Task: estimate the MGGAC result for MgFe₂O₄ in Fd3̄m (remark: not the ground state).
Answer: highest spin magnetic moment among all atomic sites 4.224 μ_B
As measured, it has an ordered moment of 2.48 μB (spinel, for Fe, Fe3+ on octahedral B site, 14 mol% Mg on A sites, neutron diffraction).

Task: estimate the PBEsol result for OsCuC₅N₆O in I4mm.
Answer: highest spin magnetic moment among all atomic sites 0.633 μ_B, median ħω of optical transitions 6.067 eV and directionally averaged hole effective mass (harmonic mean) 1.977 m0

Task: estimate the rVV10 result for β-O.
Answer: highest spin magnetic moment among all atomic sites 0.646 μ_B

Task: estimate the r2SCAN result for Pb₂CoTeO₆ in R3̄ (+3.6% [0001] uniaxial strain).
Answer: highest spin magnetic moment among all atomic sites 2.700 μ_B, energy relative to the unstrained structure 8.184 meV/atom and σ (uniaxial, tension positive) 5.677 GPa
Experimentally, unstrained Pb2CoTeO6 (monoclinic ordered double perovskite, P21/c) has an ordered moment of 2.43 μB (for Co, 5 K, neutron powder diffraction).

Q: What does PBEsol give for Cd₃MnTe₄ in R3m (ferromagnetic (101̄0) sheets with alternating magnetization)?
A: The highest spin magnetic moment among all atomic sites is 4.134 μ_B and the E − E_FM (FM-initialized reference) is -95.27 meV per Mn atom.

Q: What does HSE06 give for LaV₂O₆ in C2/m (+1.5% (010) biaxial strain)?
A: The highest spin magnetic moment among all atomic sites is 0.576 μ_B.

Task: estimate the HSE06 result for Cr₄InTe₈ in F4̄3m (AFM ↑↑↓↓).
Answer: highest spin magnetic moment among all atomic sites 3.178 μ_B

Task: estimate the HSEsol result for V₃ReS₆Se₂ in Imm2.
Answer: highest spin magnetic moment among all atomic sites 1.154 μ_B

Task: estimate the r2SCAN result for MgNiO₂ in P4/mmm.
Answer: highest spin magnetic moment among all atomic sites 1.700 μ_B

Q: What does LC-ωPBE give for Cu₂MnHfS₄ in I4̄2m ((010) plane strained biaxially by +2%, remaining dimensions unchanged)?
A: The highest spin magnetic moment among all atomic sites is 4.513 μ_B.

Q: What does PBEsol give for IrRuO3 in Pm-3m (remark: doubtful: two programs disagree under PBEsol)?
A: The highest spin magnetic moment among all atomic sites is 1.651 μ_B.

Q: What does HSE12 give for FeO in P6₃/mmc (↑↑ spin arrangement) (remark: doubtful: the run may have ended in a false, metastable or unconverged electronic or spin state)?
A: The highest spin magnetic moment among all atomic sites is 3.751 μ_B.
Experiment gives FeO (Fm-3m) an ordered moment of 4.03 μB (for Fe, for the composition Fe₀.₉₉O, at 8 K, by neutron diffraction, on a powder).

Task: estimate the MGGAC result for Ba₂LaRuO₆ in R3̄.
Answer: highest spin magnetic moment among all atomic sites 2.240 μ_B
In experiments on Ba2LaRuO6 (P-1), the ordered moment is 1.96 μB (powder, for Ru, neutron diffraction).

Task: estimate the PBEsol result for La₂Mn₂O₅ in Pbam (+3% [001]/[010] shear strain).
Answer: highest spin magnetic moment among all atomic sites 2.934 μ_B, energy relative to the unstrained structure 1.946 meV/atom and tangential stress 1.721 GPa

Task: estimate the r2SCAN result for IrMn in P4/mmm (+1.2% [110]/[001] shear strain) (remark: doubtful: the result may have an error that comes from the set-up or the analysis).
Answer: highest spin magnetic moment among all atomic sites 3.449 μ_B

Q: What does HSE06 give for CaCo₃V₄O₁₂ in Im3̄ (remark: doubtful: the run may have ended in a false, metastable or unconverged electronic or spin state)?
A: The highest spin magnetic moment among all atomic sites is 1.105 μ_B.

Task: estimate the HSE06 result for K₄NiO₄ in C2/m (ferromagnetic (110) sheets with alternating magnetization).
Answer: highest spin magnetic moment among all atomic sites 1.020 μ_B

Task: estimate the LAK result for Mg2ZrMnN4 in P2/m.
Answer: highest spin magnetic moment among all atomic sites 3.015 μ_B

Q: What does LDA give for La₄Ga₃FeO₁₂ in P1̄?
A: The highest spin magnetic moment among all atomic sites is 4.064 μ_B.

Task: estimate the MGGAC result for MnC₂N₂S₂ in C2/m (↑↑ spin arrangement).
Answer: highest spin magnetic moment among all atomic sites 4.487 μ_B
When MnC2N2S2 (C2/m) is measured, the ordered moment is 4.02 μB (for Mn, at 1.5 K, by neutron diffraction, on a powder).

Task: estimate the r2SCAN result for CuGe₂O₅ in P1̄.
Answer: highest spin magnetic moment among all atomic sites 0.684 μ_B

Q: What does PBEsol give for ErAuZn₄ in F4̄3m?
A: The highest spin magnetic moment among all atomic sites is 2.426 μ_B.

Task: estimate the HSE06 result for rhombohedral LaFeO3 in R-3c (+2% uniaxial strain along [11-20], other dimensions held).
Answer: highest spin magnetic moment among all atomic sites 4.071 μ_B
In the lab, unstrained LaFeO3 (orthorhombic perovskite, Pnma) shows an ordered moment of 4.6 μB (for Fe).

Q: What does PBE+U give for NaCdVO4 in Cmcm?
A: The highest spin magnetic moment among all atomic sites is 0.000 μ_B.